Simulation summary

PBE0 predicts that ZrSeS (P3m1) has a V/N of 27.1 A^3/atom.
DD-r2SCANH with spin-orbit coupling predicts that Pb3O4 (P42/mbc) (on the r2SCAN structure) has a computed min. direct gap of 2.63 eV.
r2SCAN+rVV10 with independent particles and HSE06's gap, where absorption reaches 1 per μm gives mixed-valence perovskite CsAuI$_{3}$ (lattice parameters and atomic positions from r2SCAN+rVV10) a computed optical bandgap of 0.80 eV. In the lab, CsAuI3 (I4/mmm) shows a band gap of 1.31 eV.
r²SCAN gives manganese distannide (MnSn$_{2}$) (I4/mcm) an E$_{coh}$ of 3.23 eV atom⁻¹.
LDA gives chromium(III) oxide chloride (CrOCl) (Pmmn) (remark: in its own antiferromagnetic order) a net magnetization of 0.00 μB/atom.
optB86b-vdW predicts that Pb$_{3}$Bi$_{2}$S$_{6}$ (lead bismuth sulfide) (Cmcm) has an aggregate shear modulus of 18.2 GPa, a Young's modulus of a randomly oriented polycrystal of 49.2 GPa, a Poisson coefficient ν in the isotropic approximation of 0.348, a c$_{11}$ of 95.2 GPa, a c$_{12}$ of 42.0 GPa and a c$_{13}$ of 32.5 GPa.
SCAN gives L12 Zr$_{3}$Al a c$_{33}$ of 151 GPa, a c$_{44}$ of 75.1 GPa and a c$_{66}$ of 75.1 GPa.
GGA-PBE predicts that full-Heusler Fe$_{2}$VSn has a ΔH$_{f}$ of -0.03 eV atom⁻¹.
r2SCAN+D3 gives Pb$_{4}$(BO$_{3}$)$_{2}$(SO$_{4}$) (P2$_{1}$/c) an a-axis lattice constant of 6.942 Å, a b lattice parameter of 15.819 Å, a lattice constant c of 9.533 Å and a β of 109.93 degrees.
r2SCAN+D3 predicts that trirutile nickel tantalate has a computed E$_{gap}$ of 2.77 eV.
G0W0 from r2SCAN gives wurtz-kesterite Li$_{2}$ZnSnSe$_{4}$ (structure relaxed at the r²SCAN level) a computed E$_{gap}$ of 3.11 eV. As measured, it has a band gap of 1.87 eV (monoclinic).
r²SCAN predicts that 9R-BaRuO3 (R-3m) has a Ru spin moment of 0.87 μB.
AM05 gives lanthanum tritelluride (LaTe$_{3}$) (Cmcm) a ΔH$_{f}$ of -1.08 eV atom⁻¹.
revPBE+D3 predicts that Cr2GeC MAX phase (P63/mmc) has an aggregate shear modulus of 104 GPa, a Young's modulus of a randomly oriented polycrystal of 267 GPa, a Poisson coefficient ν in the isotropic approximation of 0.286, a c$_{11}$ of 317 GPa, a c$_{12}$ of 137 GPa and a c$_{13}$ of 148 GPa. Experimentally, it has a shear modulus of 80 GPa (ultrasound), a Young's modulus of 200 GPa (polycrystal) and a Poisson's ratio of 0.29 (ultrasound).
RPBE predicts that rutile ruthenium oxide has an a-axis lattice constant of 4.563 Å and a lattice constant c of 3.131 Å. In the lab, it shows a = 4.51, c = 3.11 Å (tetragonal).
GGA-PBEsol gives chalcopyrite CuGaS2 (I-42d) an aggregate shear modulus of 38.3 GPa, a Young's modulus of a randomly oriented polycrystal of 100 GPa, a Poisson coefficient ν in the isotropic approximation of 0.310, a c$_{11}$ of 119 GPa, a c$_{12}$ of 71.7 GPa and a c$_{13}$ of 72.5 GPa.
rVV10 predicts that Sn$_{4}$As$_{3}$ (tin arsenide) (R$\bar{3}$m) has a V/N of 27.1 A^3/atom. As measured, it has a volume of 24.76 Å³/atom (diffraction).
revPBE+D3 predicts that W$_{5}$B$_{21}$ (tungsten boride) (P6$_{3}$/m) (remark: in the model cell's axes, which needn't be the real crystal's) has a c$_{11}$ of 647 GPa, a c$_{12}$ of 112 GPa, a c$_{13}$ of 152 GPa, a c$_{33}$ of 562 GPa, a c$_{44}$ of 281 GPa and a c$_{66}$ of 267 GPa.
PBE+U predicts that nickel sulphate (NiSO$_{4}$) (Cmcm) has an a-axis lattice constant of 5.223 Å, a b lattice parameter of 8.014 Å and a lattice constant c of 6.511 Å. Experimentally, it has a = 5.155, b = 7.842, c = 6.338 Å (diffraction, on the paper's own axes).
HSE06+D3 gives δ-caesium lead iodide a ΔH$_{f}$ of -1.15 eV atom⁻¹. When it is measured, the formation enthalpy is -538.9 kJ/mol, or -1.117 eV/atom (solution calorimetry in DMSO).
HSE06+D3 predicts that wurtzite zinc monoxide (P6$_{3}$mc) has an a-axis lattice constant of 3.226 Å and a lattice constant c of 5.180 Å. When it is measured, a = 3.25, c = 5.21 Å (wurtzite, 300 K).
PET-MAD, harmonic, on a structure that the potential relaxed and DFT didn't predicts that galena (lead sulphide) has a TO phonon frequency at Γ of 73.5 cm^-1. When PbS (Fm-3m) is measured, the zone-centre TO phonon is 8.2 meV, or 66.1 cm⁻¹ (far-infrared reflection).
RPBE gives NaBrO3 (P213) an aggregate shear modulus of 10.8 GPa, a Young's modulus of a randomly oriented polycrystal of 26.8 GPa, a Poisson coefficient ν in the isotropic approximation of 0.240, a c$_{11}$ of 30.8 GPa, a c$_{12}$ of 10.4 GPa and a c$_{13}$ of 10.4 GPa. Experimentally, it has a shear modulus of 16.69 GPa (cubic, single crystal, 300 K, Hill average of single-crystal constants, adiabatic, ultrasonic pulse), a Poisson's ratio of 0.263 (cubic, single crystal, 300 K, Hill average of single-crystal constants, adiabatic, ultrasonic pulse), a C11 of 55.7 GPa (single crystal, 298 K, ultrasonic) and a C12 of 17 GPa (single crystal, 298 K, ultrasonic).
B3LYP predicts that Li$_{2}$EuGeS$_{4}$ (I$\bar{4}$2m) has a V/N of 21.8 A^3/atom.